- (100) orthorhombic Ge5Si surface in Imm2, orthorhombic, hydrogen-terminated film, 6.0 Å thick: HSE06 CBM depth below vacuum 2.87 eV
- α-Ga2O3 in R-3c, (0001) surface, 4.5 Å film: HSE06@PBE CBM depth below vacuum 3.58 eV; vs experiment: Ga2O3 (C2/m): electron affinity 4 eV (approximate)
- (0001) alpha-quartz GeO2 surface in P3_221, trigonal, film thickness 5.7 Å: PBE0@PBE CBM depth below vacuum 5.51 eV
- ZrOS in P213, (001) surface, 8.5 Å film: RPBE CBM depth below vacuum 2.81 eV
- orthorhombic GeS in Pnma, sheet, 2 layers: r²SCAN CBM depth below vacuum 3.42 eV; vs experiment: GeS (Pnma): electron affinity 4.11 eV (photoemission ionisation energy minus band gap)
- (110) anatase HfO2 surface, film thickness 5.6 Å: BLYP CBM depth below vacuum 2.36 eV; vs experiment: HfO2 (phase not stated): electron affinity 2.7 eV
- GaAl2As3 in Imm2, (100) surface, 10.2 Å film: PBE+D3(BJ) CBM depth below vacuum 4.35 eV
- (11-20) rhombohedral ZnGeN2 surface in R3m, rhombohedral, film thickness 6.4 Å: LDA CBM depth below vacuum 5.14 eV
- orthorhombic PbSe in Cmcm, orthorhombic, two-dimensional (2D) nanosheet, 2-layer: LDA CBM depth below vacuum 3.56 eV; vs experiment: PbSe (Fm-3m): electron affinity 4.2 eV
- CsI, (110) film, about 10 Å thick: PBE CBM depth below vacuum 1.64 eV
- ZrPtS2Se2 in Pm, sheet, 1 layer: r2SCAN+D3(BJ) (remark: doubtful) CBM depth below vacuum 5.27 eV
- (001) Ruddlesden-Popper Ba2PbO4 surface in I4/mmm, tetragonal, film thickness 19.9 Å: PBE+D3(BJ) CBM depth below vacuum 2.59 eV
- (11-20) trigonal B2NP surface in P3m1, trigonal, film thickness 8.6 Å: PBE CBM depth below vacuum 3.90 eV
- tetragonal Sb2OS2 in P4/nmm, tetragonal, two-dimensional (2D) nanosheet, 1L nanosheet: revPBE+D3(BJ) CBM depth below vacuum 4.09 eV
- (010) monoclinic Sc2TiSiO7 surface in Cm, monoclinic, film thickness 8.8 Å: PBE CBM depth below vacuum 2.55 eV
- ordered In0.5Ga0.5S0.5Se0.5, two-dimensional (2D) nanosheet: PBE CBM depth below vacuum 4.54 eV
- HfTeS, sheet: r²SCAN CBM depth below vacuum 4.81 eV
- WSSe, neutral missing Se atom in a sheet, 36-atom supercell: HSE06@PBE (remark: doubtful) CBM depth below vacuum 3.57 eV
- (010) orthorhombic ordered Si0.5Ge0.5O2 surface in Cmmm, orthorhombic, film thickness 12.4 Å: PBE CBM depth below vacuum 5.70 eV
- Ga3Se2S, two-dimensional (2D) nanosheet: PBE CBM depth below vacuum 3.95 eV
- (010) orthorhombic Au2O3 surface in Fdd2, orthorhombic, film thickness 12.8 Å: r²SCAN CBM depth below vacuum 6.28 eV
- (001) orthorhombic InCl surface in Cmcm, orthorhombic, film thickness 6.8 Å: PBEsol CBM depth below vacuum 3.24 eV
- (001) rock-salt PbS surface, film thickness 14.6 Å: r²SCAN CBM depth below vacuum 3.31 eV; vs experiment: PbS (Fm-3m): electron affinity 4.6 eV (300 K)
- low quartz (SiO2), (0001) slab, film thickness 5.5 Å: HSE06 CBM depth below vacuum 4.49 eV; vs experiment: SiO2 (amorphous): electron affinity 0.9 eV (300 K, approximate)